Computed values

Eu2SiSe4 (P2_1/m, #11) by r2SCAN+rVV10 → mean atomic volume 26.4 Å3/atom
Sr3CdBr8 (R-3m, #166) by vdW-DF3-opt2 → net magnetization 0.00 μ_B/atom
SrGdAgS3 (C2/m, #12) by r2SCAN+rVV10 → E_f -1.82 eV/atom
BaZrV2O8 (P-3m1, #164) by HSE06 hybrid DFT → calculated band-gap energy 4.55 eV
CsRbTe (F-43m) by r2SCAN meta-GGA → net magnetization 0.00 μ_B/atom
WOBr4 (I4) by r2SCAN+rVV10 → calculated density 5.50 g/cc, ΔE vs. competing phases -31 meV/atom, cohesive energy per atom 3.86 eV/atom
CsFeBr4 (I4_1/a, #88) by r2SCAN+rVV10 → calculated Eg (direct) 1.98 eV
Ca3Fe2O5I2 (I4/mmm, #139) by r2SCAN meta-GGA → calculated density 4.43 g/cc, ΔE vs. competing phases 30 meV/atom, cohesive energy per atom 4.94 eV/atom
UPd2Ga (Pnma, #62) by r2SCAN meta-GGA → calculated density 11.49 g/cc, ΔE vs. competing phases 2 meV/atom, cohesive energy per atom 4.74 eV/atom, total density of states (TDOS) at EF 0.56 per eV per atom
Ba2UHfO6 (Fm-3m, #225) by r2SCAN meta-GGA (remark: the magnetic order is undecided) → largest site-resolved magnetic moment 1.62 μ_B, magnetization 0.14 T, E(lowest non-FM order) − E(FM) 0.4 meV per magnetic atom
CsGdSe2 (R-3m, #166) by DFT (PBE) → net magnetization 0.00 μ_B/atom
Zr3MnN (Cmcm), no spin by r2SCAN+rVV10 → E_f -0.77 eV/atom
Li2FeN (P6/mmm, #191) by DFT (PBE) → calculated density 3.24 g/cc, ΔE vs. competing phases 54 meV/atom, cohesive energy per atom 3.65 eV/atom, total density of states (TDOS) at EF 0.35 per eV per atom
Li2MgHgSb2 (P-4m2, #115) by HSE06 hybrid DFT → calculated Eg (direct) 0.76 eV
γ-manganese(III) oxyhydroxide, transition: Néel by r2SCAN disordered spins, mean field → Néel temperature in the mean-field approximation from disordered local moments 90 K
Cs2AgF4 (Cmce) by r2SCAN meta-GGA → calculated Eg (direct) 1.30 eV
Ra4Cu3TeO12 (R-3m, #166) by r2SCAN meta-GGA (remark: the magnetic order is undecided) → net magnetization 0.14 μ_B/atom
Cs2PbSnI6 (R3, #146) by HSE06 hybrid DFT → calculated Eg (direct) 3.52 eV, calculated density 4.12 g/cc, ΔE vs. competing phases 18 meV/atom [experimental value: CsPb0.5Sn0.5I3 (alloy, Pnma): band gap = 1.34 eV (film, optical absorption)]
LiIr2Ga4 (P4/mmm, #123) by r2SCAN meta-GGA → bulk modulus B 147 GPa
Ba2MgIrO6 (Fm-3m, #225) by r2SCAN meta-GGA → E_f -2.31 eV/atom
Fe3Co3Pd2 (R-3m, #166) by r2SCAN meta-GGA → calculated density 9.17 g/cc, ΔE vs. competing phases 229 meV/atom, cohesive energy per atom 4.50 eV/atom, total density of states (TDOS) at EF 0.60 per eV per atom
MnO(SeO4) (C2/c, #15) by r2SCAN+U → maximum altermagnetic spin splitting 0.21 eV, average altermagnetic spin splitting 0.045 eV, energy of the lowest non-altermagnetic order relative to the lowest altermagnetic order 0.3 meV per magnetic atom
Cu3Mn2O4F2 (P-1, #2) by r2SCAN+rVV10 → mean atomic volume 11.1 Å3/atom
TcAs (Pnma, #62) by r2SCAN+rVV10 → E_f -0.26 eV/atom
CuTaF6 (I4/m, #87) by r2SCAN meta-GGA → net magnetization 0.00 μ_B/atom
LiZnSbO4 (C2/m) by r2SCAN meta-GGA → calculated band-gap energy 1.88 eV
RbNiFeF6 (Imma, #74) by r2SCAN+U → net magnetization 0.33 μ_B/atom
HfSeS2 (Pm, #6) by HSE06+D3 → calculated Eg (direct) 1.56 eV, calculated density 6.51 g/cc, ΔE vs. competing phases 34 meV/atom
lithium scandate (I4_1/amd, #141) by r2SCAN meta-GGA → ion-clamped dielectric constant (r²SCAN) 3.94
Li2NiCl6 (P-31m) by HSE06 hybrid DFT → calculated band-gap energy 1.43 eV
Ag3GeO4 (P-43n, #218) by r2SCAN meta-GGA → net magnetization 0.12 μ_B/atom
K2PtP2 (Cmcm, #63) by r2SCAN meta-GGA → ion-clamped dielectric constant (r²SCAN) 8.24